First-principles data

We ran r2SCAN+rVV10 on monoclinic UTl$_3$F$_7$ in Cm (remark: the magnetic order is undecided) and found that its net magnetic moment μ is 0.18 μB/atom.
We ran r2SCAN meta-GGA on Hf5TaC6 in C2/m and found that its net magnetic moment μ is 0.00 μB/atom.
We ran r2SCAN meta-GGA on orthorhombic BaAg2GeTe4 in I222, orthorhombic and found that its net magnetic moment μ is 0.00 μB/atom.
When monoclinic Sn$_3$SiO$_5$ in P2$_1$ is calculated with HSE06 hybrid DFT, the net magnetic moment μ is 0.00 μB/atom.
When hexagonal Ru$_2$Sc in P6$_3$/mmc is calculated with r2SCAN meta-GGA, the net magnetic moment μ is 0.00 μB/atom.
When tetragonal Th$_5$GeSb$_4$ in I4/m is calculated with r2SCAN+rVV10, the net magnetic moment μ is 0.00 μB/atom.
When orthorhombic CoCu$_2$TeO$_6$ in I2$_1$2$_1$2$_1$ is calculated with r2SCAN+U, the net magnetic moment μ is 0.00 μB/atom.
We ran r2SCAN meta-GGA on hexagonal AuDyGe in P6$_3$mc (remark: 4f moments left out) and found that its net magnetic moment μ is 0.00 μB/atom.
When monoclinic H$_3$O$_7$UV in P2$_1$/c is calculated with r2SCAN+rVV10, the net magnetic moment μ is 0.00 μB/atom.
When cubic AuCo$_2$Te$_4$ in Fd$\bar{3}$m is calculated with r2SCAN+rVV10, the net magnetic moment μ is 0.00 μB/atom.
When monoclinic Nb$_{24}$GaLa$_7$O$_{72}$ in Cm is calculated with r2SCAN meta-GGA, the net magnetic moment μ is 0.00 μB/atom.
We ran r2SCAN+rVV10 on orthorhombic ZnAuSr$_2$ in Amm2 and found that its net magnetic moment μ is 0.00 μB/atom.
We ran r2SCAN+rVV10 on hexagonal BeHf$_6$Sb$_2$ in P$\bar{6}$2m and found that its net magnetic moment μ is 0.00 μB/atom.
We ran r2SCAN meta-GGA on monoclinic Ru$_3$Ba$_2$O$_{10}$ in C2/m and found that its net magnetic moment μ is 0.01 μB/atom.
In the lab, FePt (P4/mmm) shows a net moment of 1.7 μB/atom. When rhombohedral iron platinum (FePt) in R$\bar{3}$m is calculated with r2SCAN meta-GGA, the net magnetic moment μ is 1.68 μB/atom.
When trigonal ScAgSe$_2$ in P3m1 is calculated with r2SCAN+rVV10, the net magnetic moment μ is 0.00 μB/atom.